Simulation summary

- CoY2Ge2O8 (P1, triclinic): r2SCAN net moment 0.00 μB per atom
- L12 Fe3Al (Pm-3m): PBEsol net moment 1.69 μB per atom [measured: Fe3Al (Fm-3m): saturation moment per atom 1.3 μB]
- VI3O9 (P63): r2SCAN net moment 0.15 μB per atom
- MnCrB8 (C2/m, monoclinic), +1% (001) biaxial strain: PBEsol net moment 0.05 μB per atom
- CuCo (Pm-3m, cubic): r2SCAN net moment 0.89 μB per atom
- Mn3LiNaO7 (Fmmm, orthorhombic): PBE+U net moment 0.75 μB per atom
- Ni2MnSi (Fm-3m, cubic): PW91 net moment 0.98 μB per atom
- NiMnCa2O6 (P4/mmm, tetragonal): LDA net moment 0.23 μB per atom
- SnCoAg2 (Pm, monoclinic): PBE net moment 0.39 μB per atom
- L10 FeNi, under uniaxial strain of -1.5% in the [001] direction: WC net moment 1.63 μB per atom [measured: unstrained Fe0.5Ni0.5 (alloy, Fm-3m): saturation moment per atom 1.56 μB (single crystal, 300 K, disordered, volume magnetization)]
- Fe4MnB2P (I4/mcm, tetragonal), -4.5% (100) biaxial strain: PBEsol net moment 0.86 μB per atom [measured: unstrained Fe4MnB2P (alloy, tetragonal Cr5B3 type, I4/mcm): saturation moment per atom 0.9387 μB (5 K, SQUID magnetometry)]
- Fe6ZrGe6 (P6/mmm, hexagonal), -1.2% (11-20) biaxial strain: LDA (VWN) net moment 0.62 μB per atom
- PtCoFe (Imm2, orthorhombic), under uniaxial strain of +2% in the [010] direction: RPBE net moment 1.61 μB per atom
- L10 FePd: PBEsol net moment 1.61 μB per atom [measured: Fe0.5Pd0.5 (alloy, Fm-3m): saturation moment per atom 1.586 μB]
- chromium diantimonide (Pnn2, orthorhombic), under uniaxial strain of -3.6% in the [010] direction: PBEsol net moment 0.00 μB per atom [measured: unstrained CrSb2 (I4/mcm): saturation moment per atom 0.4 μB (saturation moment)]
- Co2RuO4 (Imma): PBE net moment 0.38 μB per atom